Calculated properties

r²SCAN+rVV10 gives TlBF₆ in P2₁ a magnetic moment per atom of 0.00 μB/atom. r²SCAN+rVV10 gives Ba₃Rb₆P₄S₁₆ in P4̄ an E_form of -1.31 eV atom⁻¹. r²SCAN+rVV10 predicts that FeYBr in P3̄m1 (remark: the magnetic order is undecided) has a magnetic moment per atom of 0.39 μB/atom. r²SCAN+rVV10 gives AuBa₂O₂I in I4/mmm a ρ of 7.11 g/cm^3 and a cohesion energy of 4.64 eV atom⁻¹. r²SCAN+rVV10 gives SnPbO₂ in Pmma an atomic volume of 18.8 A^3/atom. hybrid DFT (HSE06) gives ScCuS₂ in P2/m a calculated min. direct gap of 2.17 eV. Measurements on ScCuS2 (P3m1) find a smallest direct gap of 2.3 eV (optical absorption). DFT (r2SCAN) predicts that Pt3PbB in P4mm has an atomic volume of 16.3 A^3/atom. DFT (r2SCAN) gives ZrBi in Cmcm an atomic volume of 25.4 A^3/atom. Experimentally, it has a volume of 24.80 Å³/atom (293 K, diffraction). r²SCAN+rVV10 predicts that PtK₂S₂ in Immm has a ρ of 4.75 g/cm^3 and a cohesion energy of 3.93 eV atom⁻¹. DFT (r2SCAN) gives LuBi₃As₄O₁₆ in P4̄m2 a clamped-ion permittivity ε∞ computed with the r2SCAN functional of 4.16. DFT-PBE predicts that CsCl-type LaCd in Pm-3m has a ρ of 6.82 g/cm^3, a cohesion energy of 2.82 eV atom⁻¹ and an electronic density of states at the Fermi level N(EF) of 1.40 per eV per atom. r²SCAN+rVV10 predicts that the (100) surface plane of B2 RuTi has a surface energy σ of 3.34 J/m^2.